Computed values

RbGe3VO9 [P-6c2] was studied in PBE+U, where its net spin moment equals 0.0 μ_B/atom. MgCuPI [R3m] was studied in PBE+D3(BJ), where its net spin moment equals 0.1 μ_B/atom. MnPtNi2 [Pmmm] (ε_[001] = -1%, uniaxial) was studied in GGA-PBE, where its net spin moment equals 1.2 μ_B/atom. MgNiO2 [P3m1] was studied in mBJ, where its net spin moment equals 0.5 μ_B/atom. Mn6RuPtN2 [P4/mmm] (+2% biaxial strain in the (110) plane) was studied in GGA-PBE (remark: doubtful), where its net spin moment equals 1.2 μ_B/atom. copper manganese tin sulfide [I-42m] (cell parameters taken from Cu2MnSnSe4) was studied in GGA-PBEsol, where its net spin moment equals 0.6 μ_B/atom. Experimentally, unstrained Cu2MnSnS4 (I-42m) has a saturation moment per atom of 0.5875 μB (in a saturating field, 1.4 K, vibrating-sample magnetometry). Within r²SCAN, antiperovskite Mn3GaC (cell parameters taken from Mn3GaN) is found to have a net spin moment of 1.6 μ_B/atom. Experimentally, unstrained Mn3GaC (Pm-3m) has a saturation moment per atom of 0.6622 μB (powder, in a saturating field, 4.2 K, high-field magnetisation). Within r²SCAN+D3(BJ), copper difluoride [Pbca] (ε_[100] = -1%, uniaxial) is found to have a net spin moment of 0.0 μ_B/atom. A 2D slab of vanadium(IV) selenide (cell parameters taken from NbSe2) was studied in GGA-PBE, where its net spin moment equals 0.3 μ_B/atom. MnFePd3Ni3 [Amm2] was studied in GGA-PBEsol, where its net spin moment equals 1.2 μ_B/atom. Within GGA-PBE, ZnFeO2 [P4/mmm] is found to have a net spin moment of 1.0 μ_B/atom. MnSe [R-3m] (-2% biaxial strain in the (0001) plane) was studied in PBEsol+U, where its net spin moment equals 0.0 μ_B/atom.